kotulskite (PdTe), +1% biaxial strain in the (0001) plane; r2SCAN meta-GGA; lattice constant a 4.226 Å; lattice constant c 5.678 Å; density 8.851 g/cm³; mean distance to the nearest neighbour 2.823 Å; shortest distance from Pd to its first shell of neighbours 2.823 Å; longest distance from Pd to its first shell of neighbours 2.839 Å; vs observed: unstrained PdTe (kotulskite, nickeline type, P63/mmc): density = 9.18 g/cm³; unstrained PdTe (P63/mmc): a = 4.152, c = 5.672 Å (diffraction)